We ran rev-vdW-DF2 on InAlSb2 (R3m) (+1% biaxial strain in the (0001) plane) and found that its volume per atom is 33.7 Å3/atom.
We ran vdW-DF3-opt2 on K1 Nb1 Se3 (Pm3̄m) and found that its volume per atom is 26.2 Å3/atom.
When NaLiB2C2 (P-6m2) is calculated with PBEsol, the volume per atom is 8.5 Å3/atom.
When BaSrHg2Sb2 (P-3m1) (at 4 GPa) is calculated with PBEsol, the volume per atom is 27.8 Å3/atom.
When Al1 Fe5 Ni6 (Immm) is calculated with PBEsol, the volume per atom is 10.9 Å3/atom.
We ran PET-OMat-S (machine-learned potential) on Hf2 N4 Sc3 (R3̄m) (-1% uniaxial deformation along [0001]) and found that its volume per atom is 12.9 Å3/atom.
We ran r²SCAN on Ca2 F1 Ni1 O3 (P4/nmm) and found that its volume per atom is 11.8 Å3/atom.
When Ag2CdSnSe3Te (Cm) is calculated with HSE12, the volume per atom is 29.4 Å3/atom.
We ran CHGNet 0.3.0+D3(BJ) (machine-learned potential) on CO2 (P42/mnm) (at 4 GPa) (remark: doubtful: it relaxed to a cell whose proportions differ from the given one's by over 8%) and found that its volume per atom is 10.9 Å3/atom. As measured, CO2 (Pa-3) at ambient pressure has a volume of 14.82 Å³/atom (150 K, diffraction).
We ran PBEsol on Ti3Cu4 (I4/mmm) and found that its volume per atom is 13.4 Å3/atom. Experimentally, it has a volume of 13.86 Å³/atom (diffraction).
We ran r²SCAN on K3AuSn4 (Pmmn) (at 3 GPa) and found that its volume per atom is 31.8 Å3/atom.
When Co1 Nb2 (P3̄m1) (-1% (0001) biaxial strain) is calculated with SevenNet-0 (machine-learned potential), the volume per atom is 15.7 Å3/atom.